orthorhombic CsClO4: theory against experiment

Formation energy
- calculated, r2SCAN meta-GGA: -0.752 eV/atom
- measured: -103.86 kcal/mol, or -0.75064 eV/atom (formation enthalpy, orthorhombic, 298 K)
- measured: -443.1 kJ/mol, or -0.7654 eV/atom (formation enthalpy, 298.15 K, evaluated thermochemical table)
- measured: -434.4 kJ/mol, or -0.7504 eV/atom (formation enthalpy, H0_2, 298.15 K)
- measured: -105.81 kcal/mol, or -0.76473 eV/atom (formation enthalpy, 298 K)

Density
- calculated, r2SCAN meta-GGA: 3.32 g/cm³
- measured: 3.327 g/cm³ (orthorhombic, 277 K)
- measured: 3.33 g/cm³ (277 K)

Bulk modulus
- calculated, r2SCAN meta-GGA: 15 GPa
- measured: 15 GPa